Computed values

We ran PBEsol on delafossite AgNiO2 [No. 166] and found that its largest atomic moment is 0.59 μB, its magnetisation is 0.00 T, its size of the spin polarisation at Fermi level is 0.00 % and its lead of parallel spins over the best other order is -11 meV per magnetic atom. In experiments on AgNiO2 (2H delafossite, charge-ordered tripled cell, P6322), the ordered moment is 1.552 μB (for Ni, 4 K, neutron powder diffraction).
When Mg2Co3Ni9P7 [No. 174] is calculated with r2SCAN, the shear modulus is 61 GPa and the Young's modulus is 162 GPa.
We ran r2SCAN on Li2ThO3 [No. 65] and found that its calculated band gap is 4.0 eV.
When ullmannite-type BiIrS is calculated with r2SCAN+rVV10, the formation energy is -0.4 eV per atom.
When a (0001)-oriented surface of Ti7N8 [No. 166] is calculated with r2SCAN, the work function is 7.3 eV.
We ran r2SCAN on Mn2ZnN [No. 63] and found that its formation energy is -0.4 eV per atom.
When CuRu3O12 [No. 161] is calculated with r2SCAN+U, the calculated band gap is 0.1 eV.
We ran HSEsol on LiSrCuGeSe4 [No. 82] and found that its net magnetic moment is 0.0 μB per atom.
We ran r2SCAN on K2(NO2)(NO3) [P1] and found that its formation energy is -1.0 eV per atom.
When the (111) surface of K2YBiTe4 [P2/m] is calculated with r2SCAN+rVV10, the surface energy is 0.3 J/m².
We ran r2SCAN on the (010) surface of ZrSi2 [Cmcm] (remark: on (010), next to Si) and found that its energy of H2's fragments side by side in r2SCAN is -0.32 eV.
We ran r2SCAN, with faces that a learned potential relaxed and DFT didn't on hexagonal perovskite BaNiO3 and found that its formation energy of a 5 nm particle, from slabs that a learned potential relaxed and DFT didn't is -1.841 eV per atom.
We ran r2SCAN on NaZn2Ta2F15 [No. 167] and found that its net magnetic moment is 0.0 μB per atom.
We ran HSE06 on MoGaAl [No. 141] and found that its density is 7.16 g/cm³ and its energy above competing phases is 5 meV/atom.
We ran r2SCAN on MgVRuIr [No. 216] and found that its formation energy is -0.5 eV per atom.
We ran r2SCAN on SrLa4Al6O16 [No. 6] and found that its formation energy is -3.4 eV per atom.
We ran r2SCAN+U on La16CuNi7O32 [P-1] and found that its calculated band gap is 1.9 eV.
When TaNiAs2 [No. 194] is calculated with r2SCAN, the net magnetic moment is 0.0 μB per atom.
We ran r2SCAN on CaWO4 [Pbcn] and found that its volume is 13 Å³ per atom. Measurements on CaWO4 (I41/a) find a volume of 13.04 Å³/atom (298 K, diffraction).
When Ba32Ga12O [P-1] is calculated with r2SCAN+rVV10, the shear modulus is 8 GPa and the Young's modulus is 21 GPa.
We ran r2SCAN+U+rVV10 on CuMg(OH)4 [No. 14] and found that its net magnetic moment is 0.0 μB per atom.
We ran HSE06 on CuZn2InO4 [No. 164] and found that its calculated band gap is 1.8 eV.
When Na16Hg3Te8 [No. 139] is calculated with r2SCAN+rVV10, the formation energy is -0.9 eV per atom.
When a (111)-oriented surface of Zr3NbO [No. 221] is calculated with r2SCAN, the surface energy is 1.9 J/m².